Compound; Space group; Case; Method; Remark; Result; expt.
BeZn₄S₃Te₂; #160; -; sX-LDA; -; calculated lowest direct band-gap energy E_dir 1.104 eV; -
Ni-Co-Ga compound NiCo₂Ga₃; #123; -; DFT-r2SCAN; -; bulk modulus 192 GPa; -
PtSnTe₃S; #156; -; r2SCAN+D3(BJ); without LO-TO splitting; highest-frequency Γ mode without LO–TO splitting 250 1/cm; -
Rh-Au-Zn compound RhAu₂Zn₃; #123; -; DFT-r2SCAN; -; mean density of states in a window of roughly ±0.4 eV centred on EF 0.252 states/eV per atom; -
CaMg₂WO₆ (calcium magnesium tungsten oxide); #146; -; PET-OMAD-S (machine-learned potential); -; "elastic constant C44 61.70 GPa; highest zone-center phonon frequency of the computed cell 777.2 1/cm; VRH Poisson's ratio 0.281; longitudinal acoustic velocity (polycrystalline average) 6.362 km s⁻¹; transverse acoustic velocity vT in polycrystalline form 3.510 km s⁻¹; Debye characteristic temperature from elastic data 516.2 K"; -
CaBi₂O₆ (calcium bismuth oxide); #162; -0.5% (0001) biaxial strain; DFT-r2SCAN; -; calculated lowest direct band-gap energy E_dir 1.950 eV; -
matlockite (PbFCl); P4/nmm; -; DFT-HSE06; -; mean atomic volume 21 A^3/atom; volume 20.31 Å³/atom (diffraction)
Lu₂AsBi; #166; -1.2% (0001) biaxial strain; r2SCAN+SOC; -; "mean density of states in a window of roughly ±0.2 eV centred on EF 0.168 states/eV per atom; mean Fermi speed 6.937 10⁵ m/s; E(ε) − E(0) 3.034 meV/atom; mean in-plane normal stress in the tension-positive convention -1.563 GPa"; -
Nb₂GaC MAX phase; #194; +2.4% (112̄0) biaxial strain; PET-MAD-S 1.6 (machine-learned potential); -; mean atomic volume 15 A^3/atom; -
CuAu2Ag6Sn3; C2/m; -; PET-OMAD-S (machine-learned potential); -; formation energy per atom 0.0 eV atom⁻¹; -
Ta-Rh-Ru compound TaRhRu₂; #119; -; MACE-MPA-0 (machine-learned potential); -; "shear modulus (VRH average) 127.6 GPa; E_Hill 332.4 GPa; elastic constant C11 384.8 GPa; elastic constant C12 222.9 GPa; elastic constant C13 221.6 GPa; elastic constant C33 425.3 GPa"; -
B3PAsSb; Imm2; -; PET-MAD-S 1.6 (machine-learned potential); -; Debye characteristic temperature from elastic data 643.1 K; -
Ge2BiSbSe5; R3m; -; rVV10; without LO-TO splitting; highest-frequency Γ mode without LO–TO splitting 200 1/cm; -
ordered MgTe₀.₂₅S₀.₅Se₀.₂₅; #25; -; PET-OMAD-S (machine-learned potential); -; mean atomic volume 26 A^3/atom; -
Sr2AuSb; Fm-3m; -; DFT-r2SCAN; without LO-TO splitting; highest-frequency Γ mode without LO–TO splitting 119 1/cm; -
Zn₃Se₂Te; #119; -; SCAN; -; formation energy per atom -0.7 eV atom⁻¹; -